Calculated properties

Compound & Space group & Case & experiment & Method & Remark & Result \\
\hline
Pb$_3$In$_2$O$_5$Se & P4/mmm & - & - & revTPSS & doubtful: it includes the strain energy of another functional's geometry & formation energy -1.1 eV per atom \\
Ga$_4$Al$_2$AsSb$_5$ & P3m1 & - & - & DFT (LDA) & - & volume 27 Å³ per atom \\
AlBiO$_4$ & Cmmm & - & - & DFT-HSE06 & - & calculated band gap 1.4 eV \\
C2F4S2 & P21/c & - & - & mBEEF & doubtful: it includes the strain energy of another functional's geometry & formation energy -1.0 eV per atom \\
Mg2CdZn3S6 & P3m1 & - & - & DFT-PBEsol & - & electron effective mass 0.24 electron masses \\
PdIrGe & P4/nmm & - & - & DFT (LDA) & - & volume 15 Å³ per atom \\
Sc8Zr2ZnHg & I4/mmm & - & - & DFT-r2SCAN & - & lattice constant a 4.591 Å; lattice constant c 26.26 Å; density 4.848 g/cm³; mean distance to the nearest neighbour 3.079 Å; shortest distance from Zn to its first shell of neighbours 2.960 Å; longest distance from Zn to its first shell of neighbours 3.246 Å \\
Li$_2$PbBr$_4$ & C2/m & - & - & DFT-PBEsol & - & bulk modulus 9 GPa \\
SrAg$_2$S$_2$ & P$\bar{3}$m1 & - & - & DD-r2SCANH & - & calculated band gap 2.2 eV \\
Nb$_3$Ru$_4$Mo & P4/mmm & - & - & DFT-PBEsol & - & density of states within about 0.2 eV of the Fermi level 1.331 states/eV per atom \\
SnPt$_3$O$_8$ & C2/m & - & - & WC & - & formation energy -0.9 eV per atom \\
ZrPtGa$_5$ & P4/mmm & - & - & PET-OMat-S (machine-learned potential) & without LO-TO splitting & highest zone-center phonon 219 cm⁻¹ \\
AuIn & I4$_1$/amd & - & - & PET-MAD-S 1.6 (machine-learned potential) & - & volume 20 Å³ per atom \\
HfNb$_2$TiC$_4$ & P2/m & - & - & DFT-PBEsol & without LO-TO splitting & highest zone-center phonon 741 cm⁻¹ \\
Sr3WO6 & C2/m & - & - & DFT-PBEsol & - & hole mass (harmonic mean over directions) 2.478 m_e; shear modulus (Hill average) 36.48 GPa; Young's modulus (Hill average) 98.80 GPa; highest zone-centre vibration of the computed cell 794.6 cm⁻¹; Poisson's ratio (Hill average) 0.354; longitudinal speed of sound in a polycrystal 5.122 km/s \\
Mn$_5$Fe & P$\bar{6}$2m & - & - & DFT-HSE06 & - & bulk modulus 343 GPa \\
Ti$_3$Ag & Pm$\bar{3}$n & - & - & PET-OMat-S (machine-learned potential) & without LO-TO splitting & highest zone-center phonon 289 cm⁻¹ \\
SrZnCdF$_6$ & P312 & +1% biaxial strain in the (0001) plane & - & mBEEF & - & energy relative to the unstrained cell 1.016 meV/atom; mean in-plane stress, positive in tension 0.848 GPa \\
Li$_2$Ca$_2$BrCl$_5$ & P1 & - & - & DFT-r2SCAN & - & static dielectric constant 9 \\
SrPbHf2O6 & Imm2 & +2% uniaxial strain along [001] & - & r2SCANh & - & calculated smallest direct gap 4.831 eV \\
Mg2Sc2Zr & I4/mmm & - & - & SevenNet-l3i5 (machine-learned potential) & doubtful: it relaxed to a cell whose proportions differ from the given one's by over 8%; without LO-TO splitting & highest zone-center phonon 204 cm⁻¹ \\
Cr3Si-type Nb$_3$Pt & - & - & - & DFT-r2SCAN & - & density of states within about 0.4 eV of the Fermi level 1.068 states/eV per atom; shear modulus (Hill average) 90.75 GPa; Young's modulus (Hill average) 239.0 GPa; elastic constant C11 402.8 GPa; elastic constant C12 125.2 GPa; elastic constant C44 67.84 GPa \\
rhombohedral KNbO3 & R3m & +1.6% biaxial strain in the (11-20) plane & unstrained KNbO3 (R3m): highest zone-centre phonon = 600 cm⁻¹ (A1(TO) frequency) & DFT-r2SCAN & without LO-TO splitting & highest zone-center phonon 609 cm⁻¹ \\
TaRhIrAl & Pmmm & - & - & HSEsol & - & volume 15 Å³ per atom \\
lutetium nickel borocarbide & I4/mmm & - & band gap = 0 eV (a metal, no gap) & DFT-HSE06 & - & calculated band gap 0.0 eV \\
Hf$_2$Zr$_2$S$_3$Se$_5$ & P3m1 & +1.5% biaxial strain in the (0001) plane & - & r2SCAN+D3(BJ) & - & lattice constant a 3.779 Å; lattice constant c 24.11 Å; density 5.737 g/cm³; mean distance to the nearest neighbour 2.627 Å; shortest distance from Hf to its first shell of neighbours 2.561 Å; longest distance from Hf to its first shell of neighbours 2.687 Å \\
SrCaSn2Te3S & Pm & - & - & DFT-HSE06 & doubtful & electron effective mass 0.29 electron masses \\
cadmium telluride & P4$_2$/mnm & - & CdTe (F-43m): volume = 34.01 Å³/atom (diffraction) & DFT-r2SCAN & - & volume 37 Å³ per atom \\
Ba3Al2MoO9 & P-3m1 & - & - & DFT-HSE06 & - & calculated smallest direct gap 3.330 eV \\
LuScNb$_2$O$_8$ & I$\bar{4}$m2 & on the lattice of LuScV2O8 & - & DFT-PBEsol & - & calculated smallest direct gap 3.687 eV \\
Cs$_2$GeCl$_5$Br & I4mm & +1.6% uniaxial strain along [110] & - & PET-OMat-S (machine-learned potential) & without LO-TO splitting & highest zone-center phonon 281 cm⁻¹ \\
BeZnSi$_2$P$_4$ & I$\bar{4}$ & - & - & DFT-PBEsol & - & volume 18 Å³ per atom \\